compound; space group; system; theory; remark; average volume per atom [Å3/atom]; experiment
tetragonal Rh8Ru; I4/mmm, tetragonal; -; DFT-r2SCAN; -; 14; -
SrPtO3; Cmcm; -; DFT-PBEsol; -; 12; -
orthorhombic SnSeTe; I212121, orthorhombic; -; vdW-DF3-opt1; doubtful: it relaxed to a cell whose proportions differ from the given one's by over 8%; 34; -
Mo3Ge; P63/mmc; -; DFT (LDA); -; 15; -
trigonal AlAgS2; P3m1, trigonal; -; DFT-HSE06; -; 18; volume 18.14 Å³/atom (diffraction)
hexagonal BeRbP; P63/mmc, hexagonal; -; mBEEF; -; 23; -
orthorhombic MnNF; Pmn21, orthorhombic; P = 2 GPa; DFT-PBEsol; doubtful: it relaxed to a cell whose proportions differ from the given one's by over 8%; 10; -
SrRh2Se6; P-31m; -; DFT (LDA); -; 22; -
orthorhombic RuSbP; Pmn21, orthorhombic; -; rSCAN; -; 18; -
trigonal CuCa2BaSi2O8; P-3m1, trigonal; -; DFT-PBEsol; -; 12; -
tetragonal AuLa2LiO2S2; P-4m2, tetragonal; -; MACE-MPA-0+D3(BJ) (machine-learned potential); -; 17; -
B2O3-I; -; -3% strain applied along the [0001] axis; MACE-MPA-0 (machine-learned potential); -; 10; unstrained B2O3 (P3121): volume 9.05 Å³/atom (diffraction)
hexagonal Hf2N2Se; P63/mmc, hexagonal; -; SevenNet-l3i5 (machine-learned potential); -; 15; -
monoclinic Hg5Zn3Se4Te4; Cm, monoclinic; P1 ordering, 58% unlike pairs; PET-MAD-S 1.6 (machine-learned potential); -; 30; -
cubic CaTlF3; Pm-3m, cubic; -; DFT-r2SCAN; doubtful: two programs disagree under PBEsol; 18; -
rhombohedral Be2BO3H; R-3c, rhombohedral; (0001) in-plane biaxial strain of +3%; r²SCAN+rVV10; -; 10; -